[r²SCAN] tetragonal Sr₃In₂O₅F₂ (space group I4/mmm, tetragonal) (remark: has imaginary modes; without LO-TO splitting): highest phonon wavenumber at q = 0 (without LO–TO splitting) = 710 cm^-1
[r²SCAN+rVV10] tetragonal CsMnP (space group P4/nmm, tetragonal) (remark: without LO-TO splitting): highest phonon wavenumber at q = 0 (without LO–TO splitting) = 294 cm^-1
[r²SCAN+rVV10] TaOBr2Cl (space group C2/m) (remark: without LO-TO splitting): highest phonon wavenumber at q = 0 (without LO–TO splitting) = 454 cm^-1
[r²SCAN] monoclinic potassium nitrite (space group Cm, monoclinic) (remark: without LO-TO splitting): highest phonon wavenumber at q = 0 (without LO–TO splitting) = 1355 cm^-1
[r²SCAN+U] trigonal La₃MnGa₅O₁₄ (space group P321, trigonal) (remark: without LO-TO splitting): highest phonon wavenumber at q = 0 (without LO–TO splitting) = 770 cm^-1
[r²SCAN] Li2Si3O7 (space group Pbcm) (remark: without LO-TO splitting): highest phonon wavenumber at q = 0 (without LO–TO splitting) = 1264 cm^-1
[r²SCAN] trigonal BiAlIrO₆ (space group P3̄1c, trigonal) (remark: without LO-TO splitting): highest phonon wavenumber at q = 0 (without LO–TO splitting) = 699 cm^-1
[r²SCAN+U] spinel cobalt ferrite (remark: without LO-TO splitting): highest phonon wavenumber at q = 0 (without LO–TO splitting) = 659 cm^-1 [measured: highest zone-centre phonon = 696 cm⁻¹ (single crystal, 298 K, highest Raman-active mode, Raman spectroscopy)]
[r²SCAN] triclinic ZnP (space group P1̄, triclinic) (remark: without LO-TO splitting): highest phonon wavenumber at q = 0 (without LO–TO splitting) = 422 cm^-1
[r²SCAN] η-Nb₃Cr₃C (remark: without LO-TO splitting): highest phonon wavenumber at q = 0 (without LO–TO splitting) = 677 cm^-1
[r²SCAN+U] tetragonal La₂NiO₄ (space group P4₂/ncm, tetragonal) (remark: without LO-TO splitting): highest phonon wavenumber at q = 0 (without LO–TO splitting) = 687 cm^-1
[r²SCAN+U] CrVO4-type titanium(III) orthophosphate (remark: without LO-TO splitting): highest phonon wavenumber at q = 0 (without LO–TO splitting) = 1136 cm^-1 [measured: highest zone-centre phonon = 1138 cm⁻¹ (single crystal, 295 K, Raman scattering)]
[r²SCAN] rhombohedral sodium yttrium sulfide (space group R3̄m, rhombohedral) (remark: without LO-TO splitting): highest phonon wavenumber at q = 0 (without LO–TO splitting) = 278 cm^-1 [measured: highest zone-centre phonon = 279 cm⁻¹ (powder, Raman)]
[r²SCAN+rVV10] tetragonal Tl₄PbSe₃ (space group I4/mcm, tetragonal) (remark: has imaginary modes; without LO-TO splitting): highest phonon wavenumber at q = 0 (without LO–TO splitting) = 126 cm^-1
[r²SCAN+U] monoclinic Fe₂O₂(TeO₃) (space group P2₁/c, monoclinic) (remark: without LO-TO splitting): highest phonon wavenumber at q = 0 (without LO–TO splitting) = 773 cm^-1
[r²SCAN+rVV10] monoclinic AgMnP₂S₆ (space group C2, monoclinic) (remark: has imaginary modes; without LO-TO splitting): highest phonon wavenumber at q = 0 (without LO–TO splitting) = 573 cm^-1